Computed values

Q: What does DFT (r2SCAN) give for Fe_Mn in F3 Fr1 Mn1 in Pm-3m, #221 (1 in 6)?
A: The net spin moment of the cell is 1 μB and the largest spin moment on one atom is 4.455 μB.

Task: estimate the hybrid DFT (HSE06) result for pyrite-type zinc peroxide(110) surface (3.4 Å film).
Answer: calculated smallest direct gap 3.637 eV

Q: What does hybrid DFT (HSE06) give for a (110) film of Li2CdSb (about 7 Å thick)?
A: The calculated band gap is 0.00 eV.

Task: estimate the DFT (r2SCAN) result for Sn substituting for Bi in Ba2ScBiO6 in Fm-3m (1 in 4) (remark: doubtful).
Answer: net spin moment of the cell 0.328 μB and largest spin moment on one atom 0.026 μB

Q: What does DFT (r2SCAN) give for Gd2 In1 Pd2 in P4/mbm, #127?
A: The net moment is 2.93 μB per atom.

Q: What does hybrid DFT (HSE06) give for Ga_i⁰ in Ga1 In3 P3 Sb1 in Amm2, #38 (32-atom cell)?
A: The calculated widest gap near the Fermi level is 0.430 eV and the calculated gap between filled and empty levels is 0.000 eV.

Task: estimate the WC result for rutile-type palladium(II) fluoride(001) surface in P42/mnm, #136 (5.2 Å film) (remark: doubtful: it includes the strain energy of another functional's geometry).
Answer: surface energy 0.75 J/m²

Task: estimate the rev-vdW-DF2 result for N1 Ta1 W1(100) surface in P4/nmm, #129 (9.2 Å film).
Answer: density of states within about 0.2 eV of the Fermi level 0.526 states/eV per atom

Task: estimate the BLYP result for Br_O (next to 3 V) in Ca1 O5 V2 in P21/m, #11 (1 in 20) (remark: doubtful: the result may have an error that comes from the set-up or the analysis).
Answer: calculated widest gap near the Fermi level 0.206 eV

Q: What does DFT (r2SCAN) give for H substituting for O in GdVO4 in I41/amd (1 in 24)?
A: The net spin moment of the cell is 43 μB and the largest spin moment on one atom is 6.935 μB.

Q: What does MS1 give for Ge1 Si4(001) surface in I41/amd, #141 (6.8 Å film, hydrogen-capped)?
A: The ionization potential is 5.49 eV.

Task: estimate the PET-OMat-S (machine-learned potential) result for Zr6IrCu5 in Cmmm.
Answer: bulk modulus 125 GPa

Task: estimate the DFT (r2SCAN) result for Ba_Fr in Cl1 Fr2 H1 in R-3m, #166 (1 in 14).
Answer: lattice constant a 4.770 Å, lattice constant c 24.34 Å, mean distance from the doped site to its 6 nearest neighbours 2.932 Å and change in volume per atom -0.923 %

Q: What does DD-r2SCANH give for polonium tetraiodide in P-1, #2?
A: The calculated widest gap near the Fermi level is 2.511 eV and the calculated gap between filled and empty levels is 2.511 eV.

Q: What does DFT-PBEsol give for Vac_Zn⁰ (site 2 of 2) in Mg1 O2 Zn1 in Cmmm, #65 (24-atom cell) (remark: doubtful: the moment doesn't fit the electron count, so bands are partly filled on this k-mesh)?
A: The calculated widest gap near the Fermi level is 2.054 eV and the calculated gap between filled and empty levels is 0.000 eV.
In the lab, Mg1 O2 Zn1 (alloy, P63mc) shows a band gap of 4.5 eV (film).

Q: What does r2SCAN+rVV10 give for In_Fe in Fe1 La2 Li1 O6 in R-3, #148 (1 in 4) (remark: not the ground state)?
A: The net spin moment of the cell is 7 μB and the largest spin moment on one atom is 2.465 μB.

Task: estimate the hybrid DFT (HSE06) result for Bi substituting for Mg in rock-salt MgSe in Fm-3m (1 in 16).
Answer: calculated widest gap near the Fermi level 2.581 eV and calculated gap between filled and empty levels 0.000 eV
In the lab, undoped MgSe (zincblende, F-43m) shows a band gap of 4.0 eV.

Task: estimate the SevenNet-0 (machine-learned potential) result for Zn_In (site 2 of 4) in Ga3 In4 N8 Sc1 in Cm, #8 (1 in 8).
Answer: substitution energy 0.44 eV

Q: What does rev-vdW-DF2 give for Al2 Cu4 Ru1 in I4mm, #107?
A: The density of states within about 0.4 eV of the Fermi level is 0.667 states/eV per atom.

Q: What does optB88-vdW give for C1 N2 V1 W2(11-20) surface in P-6m2, #187 (5.7 Å film)?
A: The density of states within about 0.2 eV of the Fermi level is 0.549 states/eV per atom.

Q: What does DFT-PBEsol give for Cs4 O4 Rh1 in C2/m, #12?
A: The shear modulus (Hill average) is 11.74 GPa, the Young's modulus (Hill average) is 30.58 GPa, the largest spin moment on one atom is 1.351 μB, the Poisson's ratio (Hill average) is 0.303, the longitudinal speed of sound in a polycrystal is 2.762 km/s and the transverse speed of sound in a polycrystal is 1.469 km/s.

Task: estimate the DFT-PBEsol result for uranium(VI) oxide(100) surface in P212121, #19 (10.4 Å film).
Answer: electron affinity 5.32 eV

Task: estimate the hybrid DFT (HSE06) result for the (010) surface of CaMg2Rh in Pnma (11.7 Å film) (remark: doubtful).
Answer: density of states within about 0.2 eV of the Fermi level 0.412 states/eV per atom

Q: What does DFT-PBEsol give for Y_Zr in Mg1 Nb2 O8 Zr1 in P2, #3 (1 in 4)?
A: The substitution energy is 2.20 eV.

Task: estimate the r2SCAN+rVV10 result for zirconium triselenide in P21/m, #11.
Answer: calculated band gap 0.61 eV
As measured, it has an optical gap of 1.2 eV (ZrSe3 type, optical absorption).

Q: What does hybrid DFT (HSE06) give for Al2 Hf2 Pt1 in P4/mbm, #127?
A: The density of states within about 0.4 eV of the Fermi level is 0.261 states/eV per atom.

Q: What does DFT (r2SCAN) give for O8 Si1 Ti2 Zr1(010) surface in Cmmm, #65 (9.7 Å film)?
A: The electron affinity is 5.49 eV.

Q: What does DFT-PBEsol give for Cd1 Hg2 Se1 Te2 in C2, #5?
A: The hole mass (harmonic mean over directions) is 0.594 m_e.

Q: What does hybrid DFT (HSE06) give for O3 Sr1(100) surface in Aea2, #41 (11.7 Å film)?
A: The calculated band gap is 4.34 eV.

Task: estimate the r2SCAN+D3(BJ)-ATM result for F_i⁰ in F6 Fr1 Ru1 in R-3m, #166 (24-atom cell).
Answer: net spin moment of the cell 10 μB and largest spin moment on one atom 1.839 μB

Task: estimate the hybrid DFT (HSE06) result for Mo4 Si3 V1(101) surface in I4/mcm, #140 (8.6 Å film).
Answer: work function 4.27 eV

Q: What does DFT (r2SCAN) give for a (11-20) film of PbTe (about 11 Å thick)?
A: The calculated band gap is 0.00 eV.